DFT results

We ran anisotropic Eliashberg theory in r2SCAN on Nb6C5H (C2/m) and found that its superconducting temperature by anisotropic Eliashberg theory in r2SCAN is 10.4 K.

When orthorhombic SiB2O5 (Pbam, No. 55) is calculated with DFT-r2SCAN, the bulk modulus is 272 GPa.

When LuAuGe (F-43m) is calculated with DFT-r2SCAN, the net moment is 0.0 μB/atom.

When the (301) tetragonal Cd3In4Al surface (I4/mmm, No. 139) is calculated with r2SCAN+rVV10, the surface energy is 0.6 J/m2.

We ran r2SCAN+U+rVV10 on orthorhombic CuScO3 (Pnma, No. 62) and found that its bulk modulus is 203 GPa.

We ran r2SCAN+rVV10 on trigonal SbTe (P-3m1, No. 164) and found that its volume is 32 Å³/atom.

When ZnWO4 (P-1) is calculated with r2SCAN+U, the volume is 13 Å³/atom. Experimentally, ZnWO4 (P2/c) has a volume of 11.03 Å³/atom (diffraction).

When the (110) cubic Li2AgAu surface (Fm-3m, No. 225) is calculated with DFT-PBEsol, the work function is 3.6 eV.

We ran r2SCAN+rVV10 on triclinic Na2B14P2O5N14H2 (P-1, No. 2) and found that its density is 2.22 g/cm³ and its cohesive energy is 6.23 eV/atom.

When Sr11GaBi6Sb3 (Iba2) is calculated with DFT-HSE06, the computed least direct gap is 1.03 eV.

When monoclinic Ca2(O2)Cl2 (C2/m, No. 12) is calculated with r2SCAN+rVV10, the shear modulus is 15 GPa and the Young's modulus is 38 GPa.

We ran DFT-HSE06 on monoclinic Na3BSe3 (C2/c, No. 15) and found that its computed band gap is 3.0 eV.

We ran r2SCAN, for the best-conducting or the mean polarisation on trigonal Ag5Au5Ga2Al33N35 (P3m1, No. 156) (wavelength: 555, thickness: 200) (remark: above a zero of ε1 at 1.86 eV that is too damped to count) and found that its energy of the lowest plasmon for the best-conducting or the mean polarisation is 20.36 eV.

When InVO4 (Cmcm) is calculated with DFT-HSE06, the computed least direct gap is 4.70 eV.

We ran derived from AMSET without the carriers' screening of phonons (r2SCAN's bands fitted to HSE06's, with spin-orbit coupling), and from the phonons' Boltzmann equation (r2SCAN) on CuScTe2 (P3m1) (temperature: 300) and found that its peak figure of merit with electrons at 900 K for the lattice scaled from 300 K is 1.67.

We ran DFT-r2SCAN on Fe4AlSi3 (R-3m) and found that its bulk modulus is 259 GPa.

We ran an optimally tuned hybrid with spin-orbit coupling on tetragonal Tl2HgS4 (I-4, No. 82) and found that its computed band gap is 1.1 eV.

We ran r2SCAN+U on rhombohedral MgMnGe2O6 (R3, No. 146) and found that its largest atomic moment is 4.14 μB, its magnetisation is 0.00 T and its lead of parallel spins over the best other order is -7.7 meV per magnetic atom.

We ran the Bethe-Salpeter equation (on r2SCAN's bands) on trigonal Ba2Pb(TeO3)3 (P3, No. 143) and found that its binding energy of the lowest singlet exciton by the Bethe-Salpeter equation is 0.242 eV, its height of the first bright exciton above the lowest singlet is 0.000 meV, its separation of the lowest singlet from the first that isn't dark is 0.000 meV, its total oscillator strength of the first bright exciton is 0.73 per nm³, its best-polarised oscillator strength of the first bright exciton is 1.1 per nm³ and its height of the lowest singlet exciton above the lowest triplet is 86.7 meV.

We ran DFT-r2SCAN on orthorhombic Mg2CdS3 (Cmc2_1, No. 36) and found that its density-of-states mass of the electrons is 0.27 mₑ, its density-of-states mass of the holes is 2.64 mₑ, its electrons' least distance to the next band, among the states near their edge is 1.18 eV, its electron mass in the lightest direction is 0.27 mₑ, its electron mass in the heaviest direction is 0.29 mₑ and its distance from the electrons' edge to the other spin's is 0.00 eV.

We ran Boltzmann transport at a constant relaxation time (r2SCAN's bands fitted to HSE06's, with spin-orbit coupling) on orthorhombic Sn3Ge (Pmn2_1, No. 31) (temperature: 300, bands: hse06, doping: 20) and found that its Seebeck coefficient with 10²⁰ holes per cm³ at 300 K from the bands alone is 57 μV/K, its conductivity mass with 10²⁰ holes per cm³ at 300 K is 0.29 mₑ, its complexity factor with 10²⁰ holes per cm³ at 300 K is 1.7, its peak power factor with holes at 300 K for 10 fs is 3.2 μW/(cm K²), its peak power factor with holes at 300 K for 10 fs along the best axis is 4.8 μW/(cm K²) and its ratio of the best axis's peak power factor with holes at 300 K to the worst axis's at that doping is 2.3.

When Na5As3 (P4/mmm) is calculated with r2SCAN, for the best-conducting or the mean polarisation, the energy of the lowest plasmon for the best-conducting or the mean polarisation is 3.24 eV.

We ran DFT-HSE06 on trigonal SrAl2C2 (P-3m1, No. 164) and found that its computed band gap is 1.1 eV.

We ran r2SCAN+U on monoclinic K3MoO4 (P2_1/m, No. 11) and found that its volume is 20 Å³/atom.

When monoclinic Sn3WO6 (P2_1/m, No. 11) is calculated with DFT-HSE06, the net moment is 0.0 μB/atom.

We ran r2SCAN+U on trigonal NiAs2O6 (P-31m, No. 162) and found that its shear modulus is 96 GPa and its Young's modulus is 244 GPa.

We ran r2SCAN+rVV10, from the elastic constants on trigonal AgScS2 (P3m1, No. 156) and found that its longitudinal sound speed of a polycrystal is 4.80 km/s, its shear sound speed of a polycrystal is 1.99 km/s and its Debye temperature from the elastic constants is 234 K.

We ran DFT-r2SCAN on tetragonal TbNi2Si2 (I4/mmm, No. 139) (remark: 4f moments left out) and found that its net moment is 0.0 μB/atom.

When the (0001) trigonal Co4Cr2O9 surface (P-3c1, No. 165) is calculated with DFT-r2SCAN, the surface energy is 1.9 J/m2.

When perovskite-type copper(II) tantalate (Pmmm, No. 47) is calculated with r2SCAN+U, the shear modulus is 108 GPa and the Young's modulus is 274 GPa.

When inverse spinel Mg2SnO4 (Imma) is calculated with DD-RSH-CAM with spin-orbit coupling, the computed band gap is 6.2 eV.

When orthorhombic Zn3Ga4N6 (Pnnm, No. 58) is calculated with HSE06, intrinsic part, bands filled at 300 K, the spin Hall conductivity in HSE06 is 1 ħ/e S/cm and the spin Hall conductivity in HSE06 with the spin along its own flow is 0 ħ/e S/cm.